{"compound": "OsW2Te4", "space_group": "C2/m", "method": "HSE", "calculated energy band gap [eV]": 0.00}
{"compound": "MnGe₇O₁₆", "space_group": "Cmmm", "method": "HSE", "calculated energy band gap [eV]": 3.21}
{"compound": "Sm₆TaO₁₂", "space_group": "R-3", "method": "HSE", "remark": "4f levels left out", "calculated energy band gap [eV]": 1.69}
{"compound": "Pb3Rh2Se3", "space_group": "R-3", "method": "HSE", "calculated energy band gap [eV]": 0.00}
{"compound": "Ba3LaZr2Ti2N8", "space_group": "Cm", "method": "r²SCAN", "calculated energy band gap [eV]": 0.00}
{"compound": "LaSc₃C₃", "space_group": "R3c", "method": "HSEsol", "calculated energy band gap [eV]": 0.96}
{"compound": "HgIn4Te3", "space_group": "P2/c", "method": "r²SCAN+rVV10", "calculated energy band gap [eV]": 0.00}
{"compound": "Ca₅Al₆O₁₄", "space_group": "Cmc2₁", "method": "HSE", "calculated energy band gap [eV]": 5.99}
{"compound": "NF₃", "space_group": "R3m", "method": "HSE", "calculated energy band gap [eV]": 8.98}
{"compound": "BeCN₂", "space_group": "I-42d", "method": "r²SCANh", "calculated energy band gap [eV]": 5.70}
{"compound": "ordered Hg₀.₅Zn₀.₅Se", "space_group": "I-42d", "method": "HSE", "calculated energy band gap [eV]": 0.96}
{"compound": "Cs2RbGaOS2", "space_group": "P21/c", "method": "r²SCAN", "calculated energy band gap [eV]": 3.21}
{"compound": "Cs₂In₂O₃", "space_group": "Pnc2", "method": "DD-r²SCANH with spin-orbit coupling", "calculated energy band gap [eV]": 3.19}
{"compound": "Mg₂MnF₆", "space_group": "P-31m", "method": "r²SCAN+U", "calculated energy band gap [eV]": 5.05}
{"compound": "Rb₃Y₂ScSe₂S₄", "space_group": "P-3m1", "method": "HSE", "calculated energy band gap [eV]": 2.48}
{"compound": "HgSe", "space_group": "P-3m1", "measured": "HgSe (F-43m): band gap = 0.0 eV (zero-gap material)", "method": "rev-vdW-DF2", "calculated energy band gap [eV]": 0.00}
{"compound": "Cs2I4O11", "space_group": "P21", "method": "HSE", "calculated energy band gap [eV]": 4.40}
{"compound": "AlOF", "space_group": "Cmcm", "method": "r²SCAN", "calculated energy band gap [eV]": 5.84}
{"compound": "NbBe₂C₂", "space_group": "P-3m1", "method": "GGA-PBEsol", "calculated energy band gap [eV]": 0.00}
{"compound": "alpha-PbO", "measured": "band gap = 1.94 eV (an indirect gap, at 300 K, by optical absorption, on a single crystal)", "method": "r²SCAN+rVV10", "calculated energy band gap [eV]": 1.49}
{"compound": "K4Hf2(O2)F10", "space_group": "C2/m", "method": "HSE", "calculated energy band gap [eV]": 6.21}
{"compound": "Au₃InO₆", "space_group": "C2/m", "method": "HSE", "calculated energy band gap [eV]": 2.53}
{"compound": "hambergite (Be₂(BO₃)(OH))", "method": "r²SCAN", "calculated energy band gap [eV]": 6.54}
{"compound": "MgIn3SnP5", "space_group": "P21", "method": "HSE", "calculated energy band gap [eV]": 1.76}
{"compound": "BiAsO₃", "space_group": "P-1", "method": "DD-RSH-CAM with spin-orbit coupling", "calculated energy band gap [eV]": 3.71}
{"compound": "Sc₂TeS₂", "space_group": "Immm", "method": "HSE", "calculated energy band gap [eV]": 1.52}
{"compound": "ZrTeSe₂", "space_group": "P2₁/m", "system": "start: HSE06", "method": "GW (G₀W₀@HSE06)", "calculated energy band gap [eV]": 0.60}
{"compound": "MgSn₂O₅", "space_group": "Cc", "method": "HSE", "calculated energy band gap [eV]": 3.79}
{"compound": "GeO2", "space_group": "I4/m", "system": "no spin", "measured": "GeO2 (rutile, P42/mnm): band gap = 4.68 eV", "method": "r²SCAN+U", "calculated energy band gap [eV]": 3.81}
{"compound": "BaGeAs2", "space_group": "I-42d", "method": "HSE06+D3", "calculated energy band gap [eV]": 0.48}
{"compound": "ordered Cd₀.₈Zn₀.₂Te", "space_group": "R3m", "measured": "Cd0.8Zn0.2Te (alloy, F-43m): optical gap = 1.57 eV (300 K, transmission cut-on energy, optical transmission)", "method": "HSE", "calculated energy band gap [eV]": 1.57}
{"compound": "LiBiS₂", "space_group": "Cmcm", "method": "HSEsol", "calculated energy band gap [eV]": 1.58}